Simulation summary

Experimentally, GeTe (Fm-3m) has a volume of 27.27 Å³/atom (diffraction). Calculations on cubic GeTe (Fm-3m) with PBEsol yield an average volume per atom of 25.6 A^3/atom.
With LDA, we obtain for Pb2SiGeO8 (Pm) an average volume per atom of 10.9 A^3/atom.
Calculations on Ba2SrSnHf4O12 (I4/mmm) with PBE yield an average volume per atom of 14.5 A^3/atom.
Measurements on ZrGeO4 (I41/a) find a volume of 10.41 Å³/atom (diffraction). With r2SCAN, we obtain for ZrGeO4 (Cmmm) an average volume per atom of 11.1 A^3/atom.
With PET-OMat-S (machine-learned potential), we obtain for TiNbCu2 (P2/m) an average volume per atom of 14.7 A^3/atom.
Calculations on BaPbTi2O6 (R3m) with optB88-vdW yield an average volume per atom of 12.9 A^3/atom.
As measured, SiO2 (C2221) has a volume of 15.08 Å³/atom (diffraction). With MACE-MPA-0+D3(BJ) (machine-learned potential), we obtain for orthorhombic tridymite (SiO2) (C222_1) an average volume per atom of 14.8 A^3/atom.
With PBE, we obtain for Ag3AuAs4O12 (C2) an average volume per atom of 17.6 A^3/atom.
With r2SCAN, we obtain for Lu2VAsO8 (I-4m2) an average volume per atom of 12.7 A^3/atom.
With PBEsol, we obtain for Hf3ZrSi4C8 (Cm) an average volume per atom of 12.6 A^3/atom.
Experimentally, SiS2 (I-42d) has a volume of 21.34 Å³/atom (diffraction). With PET-OMAD-S+D3(BJ) (machine-learned potential), we obtain for SiS2 (P2_1/c) an average volume per atom of 20.9 A^3/atom.
In experiments on RuAl (Pm-3m), the volume is 13.39 Å³/atom (diffraction). Calculations on CsCl-type RuAl with PET-OMat-S (machine-learned potential) yield an average volume per atom of 13.6 A^3/atom.
Calculations on HfZrSn2S8 (Pm) with r²SCAN+D3(BJ) yield an average volume per atom of 22.8 A^3/atom.
Calculations on Sc4O3Se3 (R32) with PBE yield an average volume per atom of 17.4 A^3/atom.
Calculations on Pd2Pt2SiGe3 (Pm) with PBEsol yield an average volume per atom of 15.7 A^3/atom.
With PET-MAD-S 1.6 (machine-learned potential), we obtain for SrHF (F-43m) an average volume per atom of 16.2 A^3/atom.